Calculated properties

cubic Pt in Fm3̄m, no. 225 by vdW-DF-cx -> bulk modulus K 278 GPa; vs expt.: bulk modulus 278.3 GPa (fcc)
SnSb2S2Te2, sheet, -0.5% biaxial strain in its plane by revPBE -> E_strain 0.285 meV/atom, average in-plane stress (tensile positive) -0.359 N/m
trigonal SnMnNP in P3m1, no. 156, -0.5% uniaxial strain along [1-100] by DFT-PBEsol -> average transverse strain 0.123 %
hcp Re in P63/mmc, at 15 GPa by DFT (r2SCAN) (remark: without LO-TO splitting) -> highest optical phonon frequency at Γ 119 cm⁻¹
hexagonal HfS₂ in P6₃/mmc, no. 194 by PBE+D3(BJ) -> ΔE vs. 1T structure 217.3 meV/atom
SiGe in Pmm2, +1.6% biaxial strain in the (001) plane by vdW-DF -> E_strain 4.682 meV/atom, ⟨σ∥⟩ (tension positive) 1.928 GPa
tetragonal AlTi in I4₁/amd, no. 141 by WC -> density of states within about 0.2 eV of the Fermi energy 0.564 states/eV per atom, Fermi-surface average of vF 3.041 10⁵ m/s
TaNb5N6 in Cm, +3% biaxial strain in the (001) plane by DFT-PBE -> density of states within about 0.4 eV of the Fermi energy 0.215 states/eV per atom, E_strain 35.05 meV/atom, ⟨σ∥⟩ (tension positive) 16.94 GPa
Ga2AlAs3 in Imm2, -2% biaxial strain in the (001) plane by PBEsol+D3(BJ) (remark: doubtful) -> electron effective mass 0.07 m_0
AlB2-type LuB2 in P6/mmm, -1.5% biaxial strain in the (0001) plane by DFT-PBEsol -> mean atomic volume 10.7 Å3/atom; vs expt.: unstrained LuB2 (P6/mmm): volume 11.26 Å³/atom (diffraction)
tetragonal Sn₂LaKO₆ in P4/mmm, no. 123 by HSE06@PBE -> calculated bandgap energy 3.26 eV
Cu2GeO4 in I-42m, on the lattice of Cu2SiO4 by r2SCAN+rVV10 -> density of states within about 0.2 eV of the Fermi energy 0.541 states/eV per atom